KBaTaO4 (space group I4mm) | r2SCAN | volume: 15.6 A^3/atom
monoclinic Cu₂LiNaTe₂ (space group No. 11) | HSE06 | volume: 20.7 A^3/atom
monoclinic PbLa₃BiO₈S₃ (space group No. 9) | r2SCAN | volume: 18.3 A^3/atom
tetragonal RhLaGeO (space group No. 129) | r2SCAN | volume: 18.6 A^3/atom
Y2Tl5O2 (space group I4/mmm) | r²SCAN+rVV10 | volume: 22.9 A^3/atom
tetragonal SnMnCs₂Cl₆ (space group No. 123) | r²SCAN+rVV10 | volume: 30.0 A^3/atom
orthorhombic HgF₂ (space group No. 62) | r²SCAN+D4 | volume: 12.8 A^3/atom [lab value: HgF2 (Fm-3m): volume 14.17 Å³/atom (diffraction)]
orthorhombic GaSrSbSe₄ (space group No. 40) | r²SCAN+rVV10 | volume: 28.2 A^3/atom
trigonal Lu₂PbI₂ (space group No. 164) | optB86b-vdW | volume: 33.8 A^3/atom
hexagonal ZnCuCa₂ (space group No. 194) | r²SCAN+rVV10 | volume: 27.3 A^3/atom
defect chalcopyrite Al₂CdS₄ | HSE06 | volume: 23.1 A^3/atom [lab value: volume 22.82 Å³/atom (diffraction)]
cubic Al₃Ir₄Mg (space group No. 229) | r2SCAN | volume: 13.6 A^3/atom
orthorhombic GeF₂ (space group No. 19) | HSE06 | volume: 18.8 A^3/atom [lab value: volume 16.73 Å³/atom (diffraction)]
tetragonal InTl₂Li₂ (space group No. 139) | r2SCAN | volume: 22.2 A^3/atom
orthorhombic Bi₂ReZr₃Hf₃ (space group No. 40) | r2SCAN | volume: 22.6 A^3/atom
orthorhombic Na₂Ge₂Se₅ (space group No. 63) | r²SCAN+rVV10 | volume: 27.2 A^3/atom [lab value: volume 27.66 Å³/atom (diffraction)]